Simulation summary

As measured, undoped TaNO (P21/c) has a band gap of 2.37 eV (powder, optical). Co substituting for Ta in beta-TaNO (P21/c) (1 in 8) was studied in r²SCAN+rVV10, where its calculated largest gap near EF equals 0.886 eV and its calculated E_gap (HOMO-LUMO) equals 0.886 eV.
Within HSE06, Zn_{Al} in In₃GaAl₂Sb₆ (P2, #3) (1/4 substitution) (remark: doubtful: it includes the strain energy of another functional's geometry) is found to have a substitutional energy of 0.74 eV.